Calculated properties

compound  space group  case  observed  theory  result
rock-salt TiC  Fm-3m  -0.5% uniaxial strain along [111]  unstrained TiC (Fm-3m): density 4.91 g/cm³ (293 K); unstrained TiC (NaCl type, Fm-3m): a = 4.332 Å  DFT (PBEsol)  unit-cell parameter a 4.290 Å; calculated density 5.039 g cm⁻³; average nearest-neighbor distance 2.145 Å; distance from carbon to the closest atom in its first coordination shell 2.145 Å; longest C bond length in the first coordination shell 2.145 Å; mean ε_trans 0.124 %
GaAl2As3  I-4m2  -  -  DFT (PBEsol)  unit-cell parameter a 4.019 Å; lattice constant c 16.99 Å; calculated density 4.218 g cm⁻³; average nearest-neighbor distance 2.458 Å
Li2AuSn  F-43m  -  a = 6.438 Å (diffraction)  DFT (PBEsol)  unit-cell parameter a 6.437 Å; calculated density 8.209 g cm⁻³; average nearest-neighbor distance 2.787 Å; distance from tin to the closest atom in its first coordination shell 2.787 Å; longest Sn bond length in the first coordination shell 2.787 Å
C15 SrRh2  -  -  a = 7.706 Å (MgCu2 type, melted in iron crucible under helium), density 8.605 g/cm³ (Cu2Mg type (C15))  DFT (PBEsol)  unit-cell parameter a 7.629 Å; calculated density 8.778 g cm⁻³; average nearest-neighbor distance 2.853 Å
rock-salt LaTe  Fm-3m  -  a = 6.42 Å (NaCl structure, X-ray powder diffraction), density 6.68 g/cm³ (cubic, theoretical density)  DFT (PBEsol)  unit-cell parameter a 6.390 Å; calculated density 6.785 g cm⁻³; average nearest-neighbor distance 3.195 Å; average distance d_avg from La to the 6 nearest atoms 3.195 Å
NaLi2Sb  Fm-3m  P = 5 GPa  -  DFT (PBEsol)  unit-cell parameter a 6.499 Å; calculated density 3.838 g cm⁻³; average nearest-neighbor distance 2.814 Å; distance from antimony to the closest atom in its first coordination shell 2.814 Å; longest Sb bond length in the first coordination shell 2.814 Å; volume change -11.79 %
Hf2Au  I4/mmm  under biaxial strain of +1.6% in the (001) plane  unstrained Hf2Au (I4/mmm): a = 3.231, c = 11.606 Å (diffraction)  DFT (PBEsol)  unit-cell parameter a 3.257 Å; lattice constant c 11.33 Å; calculated density 15.31 g cm⁻³; average nearest-neighbor distance 2.943 Å; distance from hafnium to the closest atom in its first coordination shell 2.943 Å; longest Hf bond length in the first coordination shell 3.257 Å
rocksalt burnt lime  Fm-3m  -  a = 4.807 Å (lime, rock-salt), density 3.25 g/cm³ (298 K)  DFT (PBEsol)  unit-cell parameter a 4.776 Å; calculated density 3.419 g cm⁻³; average nearest-neighbor distance 2.388 Å
AgAlS2 (silver thioaluminate)  P3m1  uniaxially strained by +1.5% along [0001]  unstrained AgAlS2 (chalcopyrite, I-42d): density 3.94 g/cm³; unstrained AgAlS2 (P3m1): a = 3.5, c = 6.84 Å (diffraction)  DFT (PBEsol)  unit-cell parameter a 3.480 Å; lattice constant c 6.858 Å; calculated density 4.593 g cm⁻³; average nearest-neighbor distance 2.404 Å; distance from silver to the closest atom in its first coordination shell 2.412 Å; longest Ag bond length in the first coordination shell 2.675 Å
B2 AuZn  Pm-3m  -  a = 3.15 Å (β' cP2)  DFT (PBEsol)  unit-cell parameter a 3.128 Å; calculated density 14.23 g cm⁻³; average nearest-neighbor distance 2.709 Å
RuIr  P-3m1  -  -  DFT (PBEsol)  unit-cell parameter a 2.709 Å; lattice constant c 8.623 Å; calculated density 17.77 g cm⁻³; average nearest-neighbor distance 2.628 Å
Mo  Im-3m  -  a = 3.15 Å, density 10.2 g/cm³ (bcc, 298 K)  DFT (PBEsol)  unit-cell parameter a 3.129 Å; calculated density 10.40 g cm⁻³; average nearest-neighbor distance 2.710 Å; average distance d_avg from Mo to the 8 nearest atoms 2.710 Å